Within hybrid DFT (HSE06), stannite Cu2ZnSiTe4 ((001) plane strained biaxially by +1.6%) is found to have a lattice constant a of 6.089 Å, a lattice constant c of 11.76 Å, a density of 5.566 g/cm³, a mean distance to the nearest neighbour of 2.579 Å, a shortest distance from Zn to its first shell of neighbours of 2.711 Å and a longest distance from Zn to its first shell of neighbours of 2.711 Å. In the lab, unstrained Cu2ZnSiTe4 (stannite, I-42m) shows a density of 5.77 g/cm³ (300 K, X-ray). In the lab, unstrained Cu2ZnSiTe4 (tetragonal, I-42m) shows a = 5.98, c = 11.78 Å. Ca3LaRh4Sn8 [Cm] (at 2 gigapascals) was studied in DFT (r2SCAN), where its lattice constant a equals 8.743 Å, its lattice constant b equals 14.82 Å, its lattice constant c equals 5.868 Å, its density equals 7.628 g/cm³, its mean distance to the nearest neighbour equals 2.791 Å and its shortest distance from La to its first shell of neighbours equals 3.016 Å. 4H hexagonal elemental silver (-2% strain applied along the [0001] axis) was studied in DFT (r2SCAN), where its lattice constant a equals 2.911 Å, its density equals 10.41 g/cm³ and its mean transverse strain equals 0.685 %. In experiments on unstrained Ag (Fm-3m), the density is 10.5 g/cm³ (bulk). In experiments on unstrained Ag (P63/mmc), a = 2.886, c = 10 Å (diffraction). Within DFT (r2SCAN), ordered PbS0.2Se0.6Te0.2 [R3m] is found to have a lattice constant a of 4.391 Å, a lattice constant c of 53.73 Å, a density of 7.957 g/cm³ and a mean distance to the nearest neighbour of 3.081 Å. Ca3Ga2O6 [I4/mmm] was studied in hybrid DFT (HSE06), where its lattice constant a equals 3.770 Å, its lattice constant c equals 19.03 Å, its density equals 4.366 g/cm³ and its mean distance to the nearest neighbour equals 2.004 Å. Within hybrid DFT (HSE06), Pb3SnS4 [C2/c] (-1% strain applied along the [001] axis) is found to have a lattice constant a of 14.58 Å, a lattice constant b of 8.408 Å, a lattice constant c of 7.188 Å, a density of 6.944 g/cm³, a mean distance to the nearest neighbour of 2.927 Å and a mean transverse strain of 0.308 %. V5B6 [Cmmm] was studied in DFT (r2SCAN), where its lattice constant a equals 2.967 Å, its lattice constant b equals 21.15 Å, its lattice constant c equals 3.034 Å, its density equals 5.576 g/cm³ and its mean distance to the nearest neighbour equals 1.974 Å. In experiments on it, a = 2.974 Å (quoted experiment, on the paper's own axes). Within rVV10, C36H32O4 [P-1] (at 1 gigapascals) is found to have a lattice constant a of 8.086 Å, a lattice constant b of 8.795 Å, a lattice constant c of 9.868 Å, a density of 1.424 g/cm³, a mean distance to the nearest neighbour of 1.152 Å and a shortest distance from H to its first shell of neighbours of 1.087 Å. As measured, C36H32O4 (P-1) has a = 8.496, b = 9.22, c = 10.151 Å (single crystal, 293 K, single-crystal X-ray diffraction, on the paper's own axes). Ta2MoOs [Fm-3m] ((111) plane strained biaxially by +4.5%) was studied in DFT (r2SCAN), where its lattice constant a equals 6.508 Å, its density equals 15.68 g/cm³, its mean distance to the nearest neighbour equals 2.668 Å, its shortest distance from Os to its first shell of neighbours equals 2.678 Å, its longest distance from Os to its first shell of neighbours equals 2.863 Å and its strain normal to the (111) plane equals -3.358 %. Ca3FeNb2O9 [P-3m1] was studied in DFT-PBEsol, where its lattice constant a equals 5.566 Å, its lattice constant c equals 6.847 Å, its density equals 4.573 g/cm³, its mean distance to the nearest neighbour equals 2.107 Å, its shortest distance from Fe to its first shell of neighbours equals 1.981 Å and its longest distance from Fe to its first shell of neighbours equals 1.981 Å. Within hybrid DFT (HSE06), Mg3SnSi2O8 [C2/m] is found to have a lattice constant a of 11.78 Å, a lattice constant b of 5.825 Å, a lattice constant c of 4.952 Å, a density of 3.689 g/cm³, a mean distance to the nearest neighbour of 1.779 Å and a β of the conventional cell of 95.15 °. Nb5Si3 [I4/mcm] was studied in DFT (r2SCAN), where its lattice constant a equals 6.586 Å, its lattice constant c equals 11.88 Å, its density equals 7.073 g/cm³, its mean distance to the nearest neighbour equals 2.565 Å, its shortest distance from Nb to its first shell of neighbours equals 2.588 Å and its longest distance from Nb to its first shell of neighbours equals 3.256 Å. In experiments on it, a = 6.57, c = 11.884 Å (α, tetragonal, Cr5B3 type) and the density is 7.104 g/cm³ (α, Cr5B3 type, from lattice parameters).